Computed values

Q: What does HISS give for BaPdGe3 in Fmm2?
A: The volume per atom is 21.5 Å^3/atom.

Task: estimate the PET-OMat-S (machine-learned potential) result for Pb2TiSe2S2 in Fmm2.
Answer: volume per atom 31.4 Å^3/atom

Task: estimate the DFT (r2SCAN) result for Rb$_3$LaF$_6$ in C2/m.
Answer: volume per atom 22.7 Å^3/atom

Q: What does DFT (LDA) give for Na2MgTiSe4 in I-4 (at 1 GPa) (remark: doubtful: it relaxed to a cell whose proportions differ from the given one's by over 8%)?
A: The volume per atom is 25.8 Å^3/atom.

Task: estimate the DFT (PBEsol) result for MgCd$_2$Zn$_2$O$_5$ in Imm2.
Answer: volume per atom 13.4 Å^3/atom

Q: What does DFT (r2SCAN) give for Ta$_3$AgAu$_2$ in C2/m?
A: The volume per atom is 17.3 Å^3/atom.

Q: What does vdW-DF3-opt2 give for Mg$_3$Hg$_3$S$_4$Se$_2$ in P3m1?
A: The volume per atom is 25.4 Å^3/atom.

Q: What does DFT (LDA) give for Ti$_3$Cr$_2$ in R$\bar{3}$m?
A: The volume per atom is 13.6 Å^3/atom.

Q: What does PET-OMat-S (machine-learned potential) give for RbLi2As in R3m?
A: The volume per atom is 27.8 Å^3/atom.

Q: What does DFT (PBEsol) give for Nb4Ni in Fmmm (at 8 GPa)?
A: The volume per atom is 15.4 Å^3/atom.

Task: estimate the DFT (r2SCAN) result for Ba$_2$CaNbO$_6$ in C2/m (-3% [100] uniaxial strain).
Answer: volume per atom 15.2 Å^3/atom

Task: estimate the DFT (r2SCAN) result for TiZn2 in P-3m1.
Answer: volume per atom 14.7 Å^3/atom
Experiment gives TiZn2 (P63/mmc) a volume of 15.19 Å³/atom (diffraction).

Task: estimate the DFT (LDA) result for stannite ZnAg2GeS4.
Answer: volume per atom 20.2 Å^3/atom

Q: What does DFT (PBEsol) give for MnNi$_7$ in Fm$\bar{3}$m?
A: The volume per atom is 10.6 Å^3/atom.

Q: What does DFT (LDA) give for TiNbCN in P4/mmm?
A: The volume per atom is 10.0 Å^3/atom.

Q: What does DFT (r2SCAN) give for Sc2O2S in P-3m1 (-3% uniaxial strain along [0001])?
A: The volume per atom is 13.4 Å^3/atom.
Experimentally, unstrained Sc2O2S (P63/mmc) has a volume of 13.43 Å³/atom (diffraction).

Q: What does rVV10 give for Sn3Ge3Se2Te4 in Cm?
A: The volume per atom is 30.1 Å^3/atom.

Task: estimate the PET-MAD-S 1.6 (machine-learned potential) result for Ba$_2$SiO$_4$ in Fddd.
Answer: volume per atom 17.5 Å^3/atom
When Ba2SiO4 (Pnma) is measured, the volume is 15.84 Å³/atom (diffraction).

Q: What does Hartree-Fock give for FeNbO$_4$ in Pnc2 (remark: not the ground state)?
A: The volume per atom is 11.0 Å^3/atom.
Experiment gives FeNbO4 (P2/c) a volume of 10.82 Å³/atom (diffraction).

Q: What does hybrid DFT (HSE06) give for YScO$_4$ in Cm (P = 6 GPa)?
A: The volume per atom is 11.3 Å^3/atom.

Task: estimate the PET-OMat-S (machine-learned potential) result for BaSrBr$_2$I$_2$ in Imma.
Answer: volume per atom 38.1 Å^3/atom

Task: estimate the optB88-vdW result for RhNiAl$_2$ in Cm.
Answer: volume per atom 13.4 Å^3/atom

Task: estimate the AM05 result for Sc$_6$In$_2$CN in Fm$\bar{3}$m.
Answer: volume per atom 17.9 Å^3/atom

Task: estimate the rVV10 result for Mg4Cl3FAt4 in I-42m.
Answer: volume per atom 27.9 Å^3/atom